Computed values

formula	symmetry	case	experiment	method	remark	result
orthorhombic GeSi3O8	Pmmm	+2.4% biaxial strain in (001), no Poisson relaxation	-	GLLB-SC	-	electron effective mass 0.42 mₑ
monoclinic AlGaNP	Cm	(010) biaxial strain, ε = -3%	-	PET-MAD-S 1.6 (machine-learned potential)	-	energy relative to the unstrained structure 20.72 meV per atom; avg. in-plane stress (+ = tension) -7.440 GPa
GaTaC2	P63mc	on the lattice of GaVC2	-	DFT-PBE	doubtful	reciprocal of the direction-averaged inverse hole effective mass 1.196 mₑ
cubic ReO3	-	uniaxial strain ∥ [001]: +1%	-	MACE-MPA-0 (machine-learned potential)	-	wavenumber of the lowest-lying optical phonon at the Brillouin zone centre (negative if imaginary) 195.8 cm-1
Sr2Fe2OS2F2	I4/mmm	spins ferromagnetic	-	DFT-PBEsol	doubtful: it includes the strain energy of another functional's geometry	formation energy per atom -2.05 eV per atom
alpha-quartz SiO2	P3121	-	volume = 12.56 Å³/atom (diffraction)	non-SCC DFTB (tight binding)	-	volume 12.3 Å^3/atom
TbMn2S4	Cccm	-	-	DFT-PBE	-	formation energy per atom -1.32 eV per atom
trigonal Ga4Se3S	P3m1	(0001) biaxial strain, ε = -1%	-	PET-OMat-S+D3(BJ) (machine-learned potential)	-	volume 23.3 Å^3/atom
hexagonal MoSiC2	P63mc	at p = 6 GPa	-	DFT-PBE	-	density of states at the Fermi level 0.326 states/eV per atom
orthorhombic NiIrRu2	Pmm2	-	-	PET-OMat-S (machine-learned potential)	-	bulk modulus K 285 GPa
VZrTiS6	-	sheet	-	HSE03	-	maximum local spin moment 1.469 μB
cubic NiGdSb	F-43m	-	-	PBE+U	-	maximum local spin moment 7.032 μB